Calculated properties

Within PBEsol, ordered MgS0.5Te0.5 (R3m, rhombohedral) is found to have a lowest optical phonon frequency at Γ (imaginary shown as negative) of 57.79 cm^-1. Within HSE06, ordered Mg0.25Zn0.75Te (Amm2, orthorhombic) ((001) in-plane biaxial strain of -0.75%) is found to have a computed lowest direct bandgap of 2.161 eV. Experiment gives unstrained Mg0.25Zn0.75Te (alloy, F-43m) a band gap of 2.4 eV (UV-vis-NIR transmittance). Within PBEsol, iron(II) sulfide (P63/mmc, hexagonal) is found to have an atomic volume of 11.8 A^3/atom. When FeS (P63/mmc) is measured, the volume is 14.47 Å³/atom (diffraction). Ba2TiMoO6 (P4/mmm) (-1.5% biaxial strain in the (001) plane) was studied in PBE, where its D(E) averaged from about 0.2 eV below to about 0.2 eV above EF equals 0.233 states/eV per atom, its strain energy per atom equals 6.519 meV/atom and its mean in-plane stress σ∥ (positive = tensile) equals -5.264 GPa.